Computed values

| formula | space group | system | lab value | functional | remark | result |
|---|---|---|---|---|---|---|
| Ni3Sn2Sb2 | C2/m | -1.5% uniaxial strain along [001] | - | LDA | - | density of states within about 0.2 eV of the Fermi level 0.403 states/eV per atom; energy relative to the unstrained cell 1.527 meV/atom; uniaxial stress, positive in tension -1.905 GPa |
| phenacite-type Ge3N4 | - | starting from the P63 structure | - | PET-MAD-S 1.6 (machine-learned potential) | - | energy relative to the P63/m structure 0.00 meV/atom |
| MoGeSi | No. 107 | - | - | r²SCAN | doubtful | density of states within about 0.2 eV of the Fermi level 0.084 states/eV per atom |
| B2 MnZn | - | (001) biaxial strain, ε = +1.6% | unstrained MnZn (Pm-3m): volume = 14.47 Å³/atom (diffraction) | MACE-MPA-0 (machine-learned potential) | - | volume 13.8 Å³ per atom |
| Ca2BiCl | P3m1 | on the lattice of Ca2SbCl | - | HSE06@PBE | - | computed smallest direct gap 1.405 eV |
| HfPd2 | No. 139 | (001) biaxial strain, ε = +2.4% | - | r²SCAN | - | density of states within about 0.2 eV of the Fermi level 0.551 states/eV per atom; mean Fermi velocity 4.445 10⁵ m/s; energy relative to the unstrained cell 15.30 meV/atom; mean in-plane stress, positive in tension 5.944 GPa |
| Cr2Te3 | No. 163 | - | net moment = 0.8 μB/atom (from magnetisation measurements) | LDA | - | net magnetic moment 1.19 μB per atom |
| SnGeSi2O8 | P1 | +1.5% uniaxial strain along [001], other dimensions held | - | GGA-PBE | doubtful | hole mass (harmonic mean over directions) 6.217 m_e |